Computed values

| Formula | Symmetry | Case | Method | V/N [Å^3/atom] | expt. |
|---|---|---|---|---|---|
| triclinic ZnCd4S4Se | P1, #1 | under uniaxial strain of -0.5% in the [010] direction | DFT (PBEsol) | 24.2 | - |
| orthorhombic TiSe5 | Cmcm, #63 | -1.2% isotropic strain within the (010) plane | PET-MAD-S 1.6+D3(BJ) (machine-learned potential) | 23.7 | - |
| tetragonal W2Cu5Pt7Ni2 | I-42m, #121 | - | PET-OMat-S (machine-learned potential) | 14.0 | - |
| cubic Ca6Tl2O | Fm-3m, #225 | - | DFT (PBEsol) | 26.5 | - |
| rhombohedral boron nitride | - | P = 6 GPa | BEEF-vdW | 8.2 | BN (F-43m) at ambient pressure: volume = 5.91 Å³/atom (diffraction) |
| tetragonal Ta4Ni | I4/m, #87 | - | PET-OMat-S (machine-learned potential) | 16.9 | - |
| trigonal Ga4TeSe2S | P3m1, #156 | - | SevenNet-l3i5+D3(BJ) (machine-learned potential) | 25.4 | - |
| trigonal K3BiAs6Se12 | P-3, #147 | under uniaxial strain of +1% in the [1-100] direction | PET-OMAD-S+D3(BJ) (machine-learned potential) | 25.5 | - |
| orthorhombic ZrNb3WN5 | Imm2, #44 | - | DFT (PBEsol) | 10.7 | - |
| monoclinic C6H11I3N2O | P21/c, #14 | P = 2 GPa | DFT-LDA | 11.2 | C6H11I3N2O (P21/c) at ambient pressure: volume = 13.64 Å³/atom (150 K, diffraction) |
| Y3GaO6 | Cmc21 | +2.4% uniaxial strain along [100] | DFT (PBEsol) | 13.2 | - |
| Nb3CrAl2B2 | P3m1 | - | MS-B86bl | 14.3 | - |
| tetragonal ScNbBi | I4/mmm, #139 | - | DFT (PBEsol) | 21.6 | - |
| rhombohedral CdSrPBr | R3m, #160 | - | rev-vdW-DF2 | 28.4 | - |
| Fe6GaAl | P4/mmm | - | HSE12s | 13.4 | - |
| CaIrO3-type magnesium metagermanate | - | +1% isotropic strain within the (001) plane | r2SCAN meta-GGA | 9.2 | unstrained MgGeO3 (C2/c): volume = 10.88 Å³/atom (293 K, diffraction) |
| orthorhombic Cu2ZnSnS2Se2 | Fmm2, #42 | - | HSE06 hybrid DFT | 21.8 | - |
| Sn3GaN | Cmcm | - | DFT (PBEsol) | 20.3 | - |
| tetragonal Na4UO5 | I4/m, #87 | - | HSE06 hybrid DFT | 13.2 | - |
| MgPd2Zn | P4/mmm | P4/mmm order with 67% unlike pairs | r2SCAN+SOC | 14.6 | - |
| rhombohedral PdPt2Si4 | R-3m, #166 | - | CHGNet 0.3.0 (machine-learned potential) | 15.9 | - |
| K2Li4UO6 | P-3m1 | - | MACE-MPA-0 (machine-learned potential) | 14.3 | volume = 13.64 Å³/atom (diffraction) |
| orthorhombic Mg2Zn3O5 | Imm2, #44 | -4.5% isotropic strain within the (001) plane | r2SCAN meta-GGA | 11.5 | - |
| SnSi4C5 | Cm | - | r2SCAN meta-GGA | 11.3 | - |